DFT results

Crystal & Space group & Case & experimental value & Method & Result \\
\hline
Ga6AsSb5 & Cm, monoclinic & - & - & PET-MAD-S 1.6 (machine-learned potential) & volume 27.8 Å³ per atom \\
tetragonal CaTiO3 & I4/mcm, tetragonal & +1.5% uniaxial strain along [100] & unstrained CaTiO3 (Pnma): band gap = 3.4 eV (ceramic, approximate) & PBE+U & calculated band gap 2.79 eV \\
Bi2SSeTe & - & two-dimensional (2D) nanosheet & - & PBE+D3 & lowest optical phonon at the zone centre (negative if imaginary) 43.69 cm⁻¹ \\
beta-GaSe & P63/mmc & +2.4% biaxial strain in the (0001) plane, other dimensions held & unstrained GaSe (P63/mmc): smallest direct gap = 1.97 eV (powder, diffuse reflectance) & PBEsol+D3(BJ) & calculated smallest direct gap 0.274 eV \\
platinum germanide (Pt2Ge3) & Pnma, orthorhombic & - & - & r²SCAN & longest distance from Ge to its first shell of neighbours 2.628 Å \\
intermetallic NiCoPt2 & Cmmm, orthorhombic & - & - & GGA-PBEsol & volume 12.9 Å³ per atom \\
indium aluminum arsenide (InAl2As3) & P3m1, trigonal & on the lattice of InAl2Sb3 & - & GGA-PBEsol & mean distance to the nearest neighbour 2.669 Å; mean distance from the As site to its 4 nearest neighbours 2.722 Å \\
nickel silicide (NiSi) & Pmmn, orthorhombic & +1.2% uniaxial strain along [010] & unstrained NiSi (Pnma): volume = 12.10 Å³/atom (diffraction) & DFT-LDA & volume 11.0 Å³ per atom \\